Calculated properties

Crystal  Symmetry  Case  experiment  Theory  Calculated band gap [eV]
FeN48W23  C222  -  -  HSE06  1.40
Ag2MgGeSe4  Pc  -  -  HSE06  1.73
wurtzite lithium chloride  -  -  LiCl (NaCl structure, Fm-3m): band gap = 9.4 eV  evGW0  9.76
O3-sodium cobalt oxide  -  -  -  HSE06  4.11
As12Be8P3SbSn8  C2  -  -  r²SCANh  1.32
LaS3Sb  P212121  -  -  HSE06  2.10
zincospiroffite (O8Te3Zn2)  -  -  band gap = 3.75 eV (single crystal, optical absorption)  HSE06  4.83
BS2Tl  R-3m  -  -  HSE06  2.48
Cd2Hg2MgSe5  I-4m2  -  -  HSE06  0.97
InSe3Si  P-31m  -  -  G0W0 with spin-orbit coupling  1.68
ε-Fe2N-type ditungsten carbide  -  -  W2C (orthorhombic, Pbcn): band gap = 0 eV (metallic, no gap)  r2SCAN  0.00
YCuTeS  P21/c  -  -  DD-r²SCANH with spin-orbit coupling  1.00
GaSnF5  C2/c  -  -  r2SCAN  4.24
Cd4S2SeTe  I-42m  -  -  HSE06  1.59
InVO4  P-1  no spin  -  r²SCAN+rVV10  2.26
Ba5Mo4O18Sn  C2  -  -  DD-r²SCANH with spin-orbit coupling  4.55
Be2Si2AsP3  C2  -  -  HSE06  1.65
AgGaO2  Pna21  -  band gap = 2.1 eV (β)  HSE06  1.86
Nb5Pd  Cmmm  -  -  r2SCAN  0.00
Ni3Se8Ta2  Pbam  -  -  HSE06  0.75
CaFe2O4-type BaLa2O4  -  -  -  HSE06  4.54
BiBr5Ca4  C2/m  -  -  HSE06  1.80
BeGd2Si3  Fmmm  -  -  r2SCAN  0.00
manganese selenite  Pnma  -  -  r²SCAN+rVV10  2.85